Simulation summary

L12 PtFe3 (#221) was studied in GGA-PBEsol, where its mean atomic volume equals 12.4 Å³/atom. Experiment gives it a volume of 14.49 Å³/atom (diffraction).

Within GGA-PBE, Pd2Au3Ag2Si3 (#10) (remark: doubtful) is found to have a density of electronic states g(E) within roughly 0.2 eV on either side of the Fermi level of 0.299 states/eV per atom.

HfGeSiN4 (#8) (under biaxial strain of +2.4% in the (001) plane) was studied in PET-OMAD-S+D3(BJ) (machine-learned potential), where its elastic strain energy equals 16.37 meV per atom and its half-trace of the in-plane stress tensor (compression negative) equals 9.908 GPa.

Within HSE, GeSiO4 (Cmmm) (+1.5% uniaxial strain along [100], other dimensions held) is found to have a calculated E_g (direct) of 4.217 eV.